DFT results

compound  space group  system  theory  remark  result  measured
C7H10O5  P1  -  LDA  doubtful: it includes the strain energy of another functional's geometry  E_f -0.64 eV atom⁻¹  -
CuGe2As3  Cc  -  MACE-MPA-0 (machine-learned potential)  -  polycrystalline shear modulus in the Voigt-Reuss-Hill approximation 19.01 GPa; Hill-averaged Young's modulus 51.08 GPa; ν_VRH 0.344; longitudinal sound speed in the polycrystalline material 3.867 km s⁻¹; aggregate shear-wave velocity V_S 1.888 km s⁻¹; Debye temperature from elastic constants 223.7 K  -
CaCoOS  Cmc2_1  -  mTASK  -  magnetic moment 0.00 Bohr magnetons per atom  -
Y2FeC  Immm  -1% biaxial strain in the (001) plane  PBEsol+DMFT  -  largest screened d-shell local moment in the paramagnetic phase 0.646 μ_B; largest instantaneous d-shell moment m_inst 1.854 μ_B; quasiparticle mass enhancement 1.584  -
NbIrSi  F-43m  on the lattice of NbIrGe  PET-OMat-S (machine-learned potential)  -  bulk modulus B_0 188 GPa  -
Mg3SnSSe3  Cm  -  GGA-PBEsol  -  average nearest-neighbor distance at the 6-coordinate Mg site 2.730 Å  -
WTiSi2C4  P3m1  P3m1 order with 20% unlike pairs  GGA-PBEsol  -  calculated VBM–CBM gap 0.00 eV  -
B-tantalum(V) oxide  C2/c  +0.5% biaxial strain in the (001) plane  r²SCAN  -  calculated smallest valence-to-conduction band gap at the same k-point 3.747 eV  unstrained Ta2O5 (Amm2): band gap 4.0 eV (powder, diffuse reflectance)
Sc4AsS4  C2/m  -  vdW-DF3-opt2  -  electronic density of states near the Fermi level (within about 0.2 eV) 0.270 states/eV per atom  -
CoPd5  R32  at 6 GPa  GGA-PBEsol  -  relative volume change -2.699 %  -
Ir5CoAl4  P4/mmm  +1% biaxial strain in the (001) plane, other dimensions held  MACE-MPA-0 (machine-learned potential)  -  energy relative to the unstrained structure 4.465 meV per atom; ⟨σ_∥⟩ (tension positive) 5.123 GPa  -
ordered LiGaSe1.5Te0.5  C2  -  SevenNet-0 (machine-learned potential)  without LO-TO splitting  highest-frequency Γ mode without LO–TO splitting 298 cm-1  -
Ga3Al3Sb2PAs3  Cm  +3% uniaxial strain along [100], other dimensions held  GW (G0W0@r2SCAN)  -  calculated smallest valence-to-conduction band gap at the same k-point 1.744 eV  -
Ga4B3As7  R3m  -  r²SCAN  -  E_f -0.09 eV atom⁻¹  -
Cs2CaMg2Te4  C2/m  -  r²SCAN  doubtful  m_e* 0.42 mₑ  -
Mn8Sn  I4/mmm  -  PET-OMat-S (machine-learned potential)  -  single-crystal elastic constant C44 122.5 GPa; ν_VRH 0.326; longitudinal sound speed in the polycrystalline material 5.903 km s⁻¹; aggregate shear-wave velocity V_S 3.003 km s⁻¹; Debye temperature from elastic constants 439.0 K  -
platinum monosulfide  P4_2/m  -2% biaxial strain in the (100) plane  CAM-B3LYP  -  calculated VBM–CBM gap 4.05 eV  unstrained PtS (P42/mmc): optical gap 0.8 eV (298 K)
Sr2Pd3AuBi4  P-4m2  -  HSE06  -  E_f -0.67 eV atom⁻¹  -
ordered Cd0.6Hg0.4Se0.8Te0.2  R3m  -  PET-OMAD-S+D3(BJ) (machine-learned potential)  -  polycrystalline shear modulus in the Voigt-Reuss-Hill approximation 12.39 GPa; Hill-averaged Young's modulus 34.48 GPa; single-crystal elastic constant C11 74.44 GPa; single-crystal elastic constant C12 44.52 GPa; single-crystal elastic constant C13 39.63 GPa; single-crystal elastic constant C33 79.35 GPa  -
Ra2SH2  I4/mmm  -  LDA  -  calculated smallest valence-to-conduction band gap at the same k-point 2.075 eV  -
thortveitite (scandium pyrosilicate)  C2/m  -  vdW-DF-cx  -  calculated smallest valence-to-conduction band gap at the same k-point 4.582 eV  -
C17H22O5S  P1  at 6 GPa  RS-DDH  -  calculated smallest valence-to-conduction band gap at the same k-point 5.561 eV  -
VHfS4  I-4  spins alternating (101) planes  MS-B86bl  -  highest spin magnetic moment among all atomic sites 0.981 μ_B  -
C6Cl4F8N2O6  P-1  -  r2SCAN+D3(BJ)  doubtful  direction-averaged hole mass m_h (harmonic mean) 2.659 mₑ  -